Simulation summary

LaCo$_2$B$_2$ (I4/mmm), double counting: fixed, kelvin: 600 by PBEsol+DMFT at 600 K with a fixed double counting, paramagnetic => paramagnet's gap by DMFT 0.0 eV, mass enhancement by DMFT 1.2, electronic heat capacity coefficient γ by DMFT, per formula unit 5.9 mJ/(mol K²), paramagnet's largest lasting local moment along one axis by DMFT 0.1 μB, largest instantaneous local moment along one axis by DMFT 1.42 μB [measured: LaCo2B2 (I4/mmm): band gap 0 eV (metallic, no gap)]
Ti$_4$Mn$_4$H (P4/mmm), double counting: fixed, kelvin: 600 by PBEsol+DMFT at 600 K with a fixed double counting, paramagnetic => paramagnet's gap by DMFT 0.0 eV, mass enhancement by DMFT 1.6, electronic heat capacity coefficient γ by DMFT, per formula unit 33.4 mJ/(mol K²), paramagnet's largest lasting local moment along one axis by DMFT 0.7 μB, largest instantaneous local moment along one axis by DMFT 2.15 μB
NbMnGa (P$\bar{6}$2m), double counting: fixed, kelvin: 600 by PBEsol+DMFT at 600 K with a fixed double counting, paramagnetic => paramagnet's gap by DMFT 0.0 eV, paramagnet's largest lasting local moment along one axis by DMFT 2.5 μB, largest instantaneous local moment along one axis by DMFT 3.01 μB
Mn2Co3NiGe2 (Pn-3m), double counting: fixed, kelvin: 1200 by PBEsol+DMFT at 1200 K with a fixed double counting, paramagnetic => paramagnet's gap by DMFT 0.0 eV, paramagnet's largest lasting local moment along one axis by DMFT 3.4 μB, largest instantaneous local moment along one axis by DMFT 3.54 μB
K$_2$CoPdF$_6$ (P4/m), double counting: following, kelvin: 600 by PBEsol+DMFT at 600 K, paramagnetic => paramagnet's gap by DMFT 4.1 eV, paramagnet's largest lasting local moment along one axis by DMFT 2.9 μB, largest instantaneous local moment along one axis by DMFT 2.94 μB
CoPt2Se4 (Fd-3m), double counting: fixed, kelvin: 600 by PBEsol+DMFT at 600 K with a fixed double counting, paramagnetic => paramagnet's gap by DMFT 0.0 eV, mass enhancement by DMFT 1.8, electronic heat capacity coefficient γ by DMFT, per formula unit 18.0 mJ/(mol K²), paramagnet's largest lasting local moment along one axis by DMFT 0.8 μB, largest instantaneous local moment along one axis by DMFT 1.63 μB
BaNiN (Cmcm), double counting: following, kelvin: 600 by PBEsol+DMFT at 600 K, paramagnetic => paramagnet's gap by DMFT 0.0 eV, mass enhancement by DMFT 1.5, electronic heat capacity coefficient γ by DMFT, per formula unit 5.4 mJ/(mol K²), paramagnet's largest lasting local moment along one axis by DMFT 0.2 μB, largest instantaneous local moment along one axis by DMFT 1.03 μB
BaMn$_2$O$_3$ (Immm), double counting: following, kelvin: 600 by PBEsol+DMFT at 600 K, paramagnetic => paramagnet's gap by DMFT 2.7 eV, paramagnet's largest lasting local moment along one axis by DMFT 4.8 μB, largest instantaneous local moment along one axis by DMFT 4.82 μB
FePdP (Pnma), double counting: fixed, kelvin: 600 by PBEsol+DMFT at 600 K with a fixed double counting, paramagnetic => paramagnet's gap by DMFT 0.0 eV, mass enhancement by DMFT 2.0, electronic heat capacity coefficient γ by DMFT, per formula unit 21.0 mJ/(mol K²), paramagnet's largest lasting local moment along one axis by DMFT 0.8 μB, largest instantaneous local moment along one axis by DMFT 1.82 μB
Sr$_4$Fe$_2$O$_7$ (C2/m), double counting: following, kelvin: 600 by PBEsol+DMFT at 600 K, paramagnetic => paramagnet's gap by DMFT 2.6 eV, paramagnet's largest lasting local moment along one axis by DMFT 4.6 μB, largest instantaneous local moment along one axis by DMFT 4.67 μB
Ti$_6$Mn$_7$H$_2$ (C2/m), double counting: fixed, kelvin: 600 by PBEsol+DMFT at 600 K with a fixed double counting, paramagnetic => paramagnet's gap by DMFT 0.0 eV, mass enhancement by DMFT 1.9, electronic heat capacity coefficient γ by DMFT, per formula unit 84.4 mJ/(mol K²), paramagnet's largest lasting local moment along one axis by DMFT 1.1 μB, largest instantaneous local moment along one axis by DMFT 2.42 μB
Cr$_3$Ti$_3$O$_8$ (R$\bar{3}$m), double counting: fixed, kelvin: 600 by PBEsol+DMFT at 600 K with a fixed double counting, paramagnetic => paramagnet's gap by DMFT 0.0 eV, paramagnet's largest lasting local moment along one axis by DMFT 4.1 μB, largest instantaneous local moment along one axis by DMFT 4.15 μB
rock-salt CoO (Fm-3m), double counting: following, kelvin: 600 by PBEsol+DMFT at 600 K, paramagnetic => paramagnet's gap by DMFT 3.2 eV, paramagnet's largest lasting local moment along one axis by DMFT 2.9 μB, largest instantaneous local moment along one axis by DMFT 2.89 μB
ZrMn$_2$Pt$_3$Sb$_3$ (Imm2), double counting: fixed, kelvin: 600 by PBEsol+DMFT at 600 K with a fixed double counting, paramagnetic => paramagnet's gap by DMFT 0.0 eV, paramagnet's largest lasting local moment along one axis by DMFT 4.1 μB, largest instantaneous local moment along one axis by DMFT 4.15 μB
cubic perovskite potassium trifluoronickelate, double counting: following, kelvin: 600 by PBEsol+DMFT at 600 K, paramagnetic => paramagnet's gap by DMFT 7.2 eV, paramagnet's largest lasting local moment along one axis by DMFT 1.9 μB, largest instantaneous local moment along one axis by DMFT 1.95 μB [measured: KNiF3 (cubic perovskite, Pm-3m): band gap 6.2 eV (approximate value)]
Co2NbSn (Fm-3m), double counting: fixed, kelvin: 600 by PBEsol+DMFT at 600 K with a fixed double counting, paramagnetic => paramagnet's gap by DMFT 0.0 eV, mass enhancement by DMFT 1.9, electronic heat capacity coefficient γ by DMFT, per formula unit 30.7 mJ/(mol K²), paramagnet's largest lasting local moment along one axis by DMFT 0.6 μB, largest instantaneous local moment along one axis by DMFT 1.70 μB
InCr$_2$O$_4$ (Fd$\bar{3}$m), double counting: following, kelvin: 600 by PBEsol+DMFT at 600 K, paramagnetic => paramagnet's gap by DMFT 0.0 eV, paramagnet's largest lasting local moment along one axis by DMFT 3.0 μB, largest instantaneous local moment along one axis by DMFT 3.13 μB
L12 TiCo$_3$ (Pm$\bar{3}$m), u: 7.3, double counting: fixed, kelvin: 600 by PBEsol+DMFT at 600 K with U = 7.3 eV and a fixed double counting, paramagnetic => paramagnet's gap by DMFT 0.0 eV, mass enhancement by DMFT 1.7, electronic heat capacity coefficient γ by DMFT, per formula unit 24.6 mJ/(mol K²), paramagnet's largest lasting local moment along one axis by DMFT 0.4 μB, largest instantaneous local moment along one axis by DMFT 1.48 μB
LaCoSi (P4/nmm), double counting: fixed, kelvin: 600 by PBEsol+DMFT at 600 K with a fixed double counting, paramagnetic => paramagnet's gap by DMFT 0.0 eV, mass enhancement by DMFT 1.6, electronic heat capacity coefficient γ by DMFT, per formula unit 11.2 mJ/(mol K²), paramagnet's largest lasting local moment along one axis by DMFT 0.3 μB, largest instantaneous local moment along one axis by DMFT 1.42 μB
Ca2CoTcO5 (Pnma), double counting: following, kelvin: 600 by PBEsol+DMFT at 600 K, paramagnetic => paramagnet's gap by DMFT 1.4 eV, paramagnet's largest lasting local moment along one axis by DMFT 2.8 μB, largest instantaneous local moment along one axis by DMFT 2.86 μB
La$_2$FeAs$_4$ (Fmm2), double counting: fixed, kelvin: 600 by PBEsol+DMFT at 600 K with a fixed double counting, paramagnetic => paramagnet's gap by DMFT 0.0 eV, mass enhancement by DMFT 3.5, electronic heat capacity coefficient γ by DMFT, per formula unit 42.6 mJ/(mol K²), paramagnet's largest lasting local moment along one axis by DMFT 2.0 μB, largest instantaneous local moment along one axis by DMFT 2.39 μB
V3Ni4Sb4 (P-43m), double counting: fixed, kelvin: 600 by PBEsol+DMFT at 600 K with a fixed double counting, paramagnetic => paramagnet's gap by DMFT 0.0 eV, mass enhancement by DMFT 2.1, electronic heat capacity coefficient γ by DMFT, per formula unit 138.5 mJ/(mol K²), paramagnet's largest lasting local moment along one axis by DMFT 1.3 μB, largest instantaneous local moment along one axis by DMFT 2.26 μB
NaFeP (P4/nmm), double counting: fixed, kelvin: 600 by PBEsol+DMFT at 600 K with a fixed double counting, paramagnetic => paramagnet's gap by DMFT 0.0 eV, mass enhancement by DMFT 1.8, electronic heat capacity coefficient γ by DMFT, per formula unit 7.1 mJ/(mol K²), paramagnet's largest lasting local moment along one axis by DMFT 0.6 μB, largest instantaneous local moment along one axis by DMFT 1.94 μB
Sr$_3$Fe$_2$O$_5$Cl$_2$ (I4/mmm), double counting: following, kelvin: 600 by PBEsol+DMFT at 600 K, paramagnetic => paramagnet's gap by DMFT 2.6 eV, paramagnet's largest lasting local moment along one axis by DMFT 4.6 μB, largest instantaneous local moment along one axis by DMFT 4.67 μB [measured: Sr3Fe2O5Cl2 (I4/mmm): optical gap 2.2 eV (from a Tauc plot that assumes a direct gap, at room temperature, by spectroscopic ellipsometry, on a single crystal)]